DFT results

Q: What does HSE12 give for PtIn3 (I4/mmm)?
A: The calculated E_g is 0.0 eV.

Q: What does HSE06 give for C5MoSi3W (No. 160)?
A: The calculated E_g is 0.0 eV.

Q: What does GGA-PBEsol give for CoFe9Mn2 (No. 187) (remark: doubtful)?
A: The calculated E_g is 0.0 eV.

Task: estimate the PBE0 result for GaN4ScY2 (No. 65) (on the lattice of Y2ScInN4).
Answer: calculated E_g 2.3 eV

Task: estimate the LDA result for Na3LaAs2 (P-3m1).
Answer: calculated E_g 1.0 eV

Q: What does evGW0@r2SCAN give for epsilon-InSe (P-6m2)?
A: The calculated E_g is 1.4 eV.
In experiments on it, the band gap is 1.31 eV (4 K, near-band-edge photoluminescence peak).

Task: estimate the HSE06 result for Hg2Pb3S5 (No. 160).
Answer: calculated E_g 1.2 eV

Q: What does r2SCAN+SOC give for MoN2Ta3 (No. 156) (+3% biaxial strain in the (0001) plane)?
A: The calculated E_g is 0.0 eV.

Task: estimate the r²SCAN result for Ni5Si2Y2 (No. 123).
Answer: calculated E_g 0.0 eV

Task: estimate the SCAN result for ordered HfS1.5Te0.5 (No. 156).
Answer: calculated E_g 0.0 eV

Q: What does LDA give for ordered Sn0.5Ge3.5C (No. 119) (+1.5% uniaxial strain along [100])?
A: The calculated E_g is 0.0 eV.

Q: What does HSE06 give for Au2CoGeS4 (No. 31) (no spin)?
A: The calculated E_g is 0.0 eV.